Calculated properties

When InGaPoSe2 (space group Cc, monoclinic) is calculated with PBEsol (remark: without LO-TO splitting), the top optical phonon is 258 cm-1. We ran r2SCAN+SOC on La2Ru2GeSi (space group P4mm, tetragonal) (at 8 GPa) and found that its density of states within about 0.2 eV of the Fermi level is 0.728 states/eV per atom. We ran r²SCAN on GaAlBAs3 (space group P3m1, trigonal) (at 5 GPa) and found that its theoretical smallest direct gap is 0.690 eV. When BaAuSn (space group P6_3/mmc, hexagonal) is calculated with r2SCAN+rVV10, the density of states within about 0.2 eV of the Fermi level is 0.953 states/eV per atom. We ran PBEsol+DMFT on TaRuN (space group P4/nmm, tetragonal) and found that its largest lasting moment of a d shell in the paramagnet is 0.200 μB, its largest instantaneous moment of a d shell is 1.504 μB and its mass enhancement of the quasiparticles is 1.239. When HfSeH2 (space group Pmn2_1, orthorhombic) (+1% uniaxial strain along [100]) is calculated with r²SCAN, the volume is 12.1 Å³/atom. We ran SevenNet-0 (machine-learned potential) on CsAuAlF6 (space group C2, monoclinic) and found that its volume is 19.7 Å³/atom. We ran rVV10 on Zr2SSeTe2 (space group P3m1) and found that its elastic constant C33 is 41.85 GPa, its elastic constant C44 is 11.06 GPa and its Poisson's ratio (Hill average) is 0.251. We ran PBEsol on Mo3RhPt2 (space group P4/mmm, tetragonal) and found that its lowest optical phonon at the zone centre (negative if imaginary) is 82.43 cm⁻¹. We ran PBEsol on ZrNbMoIr (space group F-43m, cubic) and found that its energy of formation is -0.44 eV/atom. We ran HSEsol on Ba2RuInO6 (space group Fm-3m, cubic) (remark: not the ground state) and found that its lowest optical phonon at the zone centre (negative if imaginary) is 76.87 cm⁻¹. When InAl2N3 (space group Imm2, orthorhombic) (+0.5% biaxial strain in the (010) plane) is calculated with PET-MAD-S 1.6 (machine-learned potential), the energy relative to the unstrained cell is 0.777 meV/atom and the mean in-plane stress, positive in tension is 2.019 GPa. When Ba4SeTe3 (space group Pmmm, orthorhombic) (at 4.5 GPa) is calculated with HISS+SOC, the theoretical smallest direct gap is 2.064 eV. When V2Pt3Zn (space group P4/mmm, tetragonal) (+1.5% uniaxial strain along [001]) is calculated with LDA, the volume is 13.6 Å³/atom. When TiGeTe4 (space group P2_12_12, orthorhombic) is calculated with LDA, the theoretical band gap is 0.00 eV. When TaBiV2O10 (space group Amm2, orthorhombic) is calculated with PET-OMat-S (machine-learned potential), the lowest optical phonon at the zone centre (negative if imaginary) is -59.74 cm⁻¹. When AuCrS2 (space group R-3m) (+1% biaxial strain in the (10-10) plane) is calculated with WC, the net moment is 0.00 μB/atom. When LiAlSiSe4 (space group I-4, tetragonal) is calculated with PBEsol (remark: without LO-TO splitting), the top optical phonon is 414 cm-1. We ran PET-MAD-S 1.6 (machine-learned potential) on Fr4BiAsP4 (space group Fmm2, orthorhombic) and found that its energy of formation is -0.47 eV/atom. We ran PBEsol on Sc2ZnGa (space group Fm-3m, cubic) and found that its lowest optical phonon at the zone centre (negative if imaginary) is 149.2 cm⁻¹. When anticotunnite Li2O is calculated with vdW-DF3-opt1, the volume is 7.6 Å³/atom. Experiment gives Li2O (Fm-3m) a volume of 8.26 Å³/atom (diffraction). We ran PBEsol on BeCdZn2S4 (space group R3m) and found that its mean electron mass is 0.20 m_e. We ran LDA on Ba4Ge3O10 (space group I4/mmm, tetragonal) (on the lattice of Ba4Sn3O10) and found that its density of states within about 0.4 eV of the Fermi level is 0.293 states/eV per atom. When AlBN2 (space group Pmc21) is calculated with TASK, the theoretical smallest direct gap is 5.978 eV. When Mg2SeTe (space group R-3m, rhombohedral) is calculated with PBEsol, the elastic Debye temperature is 330.4 K. We ran vdW-DF3-opt1 on ScLa2Ga3 (space group P4/mmm, tetragonal) and found that its density of states within about 0.2 eV of the Fermi level is 0.601 states/eV per atom. When Cs2CaCd2Se4 (space group C2/m, monoclinic) (-3% biaxial strain in the (010) plane, other dimensions held) is calculated with DD-r2SCANH, the theoretical band gap is 3.18 eV. We ran PBEsol on La2HfO5 (space group Cmcm, orthorhombic) and found that its theoretical smallest direct gap is 3.658 eV. We ran HSE06 on BaCdCu2Zn (space group F222) and found that its volume is 22.7 Å³/atom. When CsHgBrICl (space group P2_1/m, monoclinic) is calculated with PBEsol+D3, the mean electron mass is 0.46 m_e. When TiNbW2N4 (space group Amm2) is calculated with r²SCAN, the energy of formation is -1.00 eV/atom. When CrIr3 (space group Pm-3m, cubic) (+3% uniaxial strain along [111], other dimensions held) is calculated with SCAN, the theoretical band gap is 0.00 eV.